DFT results

* SnSi6C3Ge4 (space group R3m, rhombohedral): SCAN DOS within ~0.4 eV of EF 0.084 states/eV per atom
* SrMgSi (space group Pnma), -2% uniaxial strain along [100]: HSE06 hybrid DFT cell length a 7.647 Å, length of lattice vector b 4.592 Å, lattice parameter c 8.521 Å, mass density 3.107 g/cm3, mean nearest-neighbor separation 2.934 Å, shortest Mg–X distance (X in the first shell) 2.790 Å
* InNaS (space group R-3m, rhombohedral): HSE06 hybrid DFT calculated bandgap energy 0.0 eV
* TiAg (space group Pm-3m, cubic), same cell size and shape as TiRu: PBEsol+SOC DOS within ~0.2 eV of EF 1.228 states/eV per atom, largest on-site spin moment 0.506 Bohr magnetons, largest absolute orbital contribution to an atom's magnetic moment 0.003 Bohr magnetons
* Cd2Zn5Te7 (space group R3m), +1% biaxial strain in the (0001) plane: DFT (PBEsol) mean atomic volume 30 Å3/atom
* Sc4InAl2N7 (space group R-3m, rhombohedral), at 4.5 GPa: HSE06 hybrid DFT calculated bandgap energy 1.8 eV
* CoPtPd5 (space group R3m, rhombohedral): EAM (force field) isotropic shear modulus μ (Hill approximation) 59.76 GPa, Young's modulus (Voigt–Reuss–Hill average) 164.3 GPa, C11 319.9 GPa, C12 180.8 GPa, C13 161.2 GPa, C33 316.4 GPa
* TaPt (space group Pm-3m, cubic): r2SCAN meta-GGA ΔEf -0.3 eV atom⁻¹
* CeAgAuGa2 (space group P4/nmm, tetragonal): SevenNet-0 (machine-learned potential) (remark: without LO-TO splitting) top zone-centre optical mode 217 cm-1
* MnPt5Zn4 (space group P4/mmm): r²SCAN+rVV10 DOS within ~0.2 eV of EF 0.225 states/eV per atom, degree of spin polarisation around EF -2.68 %, largest on-site spin moment 4.143 Bohr magnetons, atomic orbital magnetic moment (most magnetic element) 0.033 Bohr magnetons
* ZrCrP (space group Pnma, orthorhombic): HSE06 hybrid DFT ΔEf -1.0 eV atom⁻¹
* rhombohedral perovskite LaGaO3, at 3 GPa: HSE06 hybrid DFT calculated lowest direct bandgap 5.819 eV; vs experiment: LaGaO3 (orthorhombic perovskite, Pnma) at ambient pressure: band gap = 4.4 eV
* RhPt3 (space group Pmmn): HSEsol mean atomic volume 15 Å3/atom
* PuSb (space group P4/mmm, tetragonal): r2SCAN meta-GGA (remark: doubtful; without LO-TO splitting) top zone-centre optical mode 121 cm-1
* RhCo (space group C2/m, monoclinic): DFT (PBEsol) cell length a 8.565 Å, length of lattice vector b 2.607 Å, lattice parameter c 4.402 Å, mass density 11.16 g/cm3, mean nearest-neighbor separation 2.506 Å, ∠(a, c) of the conventional cell 101.4 deg
* MgPd4Ag4 (space group I4/mmm, tetragonal), +3% (110) biaxial strain: EAM (force field) strain energy 6.736 meV per atom, direction-averaged in-plane stress σip (positive for tension) 1.934 GPa
* Bi2AlS4I (space group C2/m, monoclinic), +1% (001) biaxial strain: r2SCAN meta-GGA mean atomic volume 27 Å3/atom
* H8N2ClF (space group F-43m, cubic), at 2.5 GPa: BEEF-vdW direction-averaged hole mass mh (harmonic mean) 2.181 m_0
* Nb2WMoO8 (space group Cmmm, orthorhombic): HSE06 hybrid DFT calculated bandgap energy 0.0 eV
* TaCo2 (space group Cmcm, orthorhombic): PBEsol+DMFT largest long-lived d-shell local moment in the paramagnetic state 0.253 Bohr magnetons, largest instantaneous d-shell magnetic moment 1.462 Bohr magnetons, ratio of the quasiparticle effective mass to the band mass 1.419
* In5Ga3Se8 (space group P3m1, trigonal), +2% strain along the [11-20] axis, no transverse cell relaxation: PBEsol+D3(BJ) calculated bandgap energy 0.3 eV
* Se (space group P42/mnm, tetragonal): r²SCAN+D3(BJ) (remark: doubtful: the k-mesh, or the interpolation on it, may be too coarse) mass density 4.910 g/cm3, mean nearest-neighbor separation 2.186 Å, cell length a 5.596 Å, lattice parameter c 3.412 Å, d_avg (Se site to first-shell neighbours) 2.186 Å; vs experiment: Se (α, blue, hexagonal, P3121): density = 4.79 g/cm³ (293 K)
* GaSeBr7 (space group Pc, monoclinic), -1% uniaxial strain parallel to [100]: rev-vdW-DF2 mean atomic volume 33 Å3/atom; vs experiment: unstrained GaSeBr7 (Pc): volume = 33.69 Å³/atom (208 K, diffraction)
* BePbPSb (space group Cc, monoclinic), same cell size and shape as BeSnPSb: DFT-LDA DOS within ~0.2 eV of EF 0.105 states/eV per atom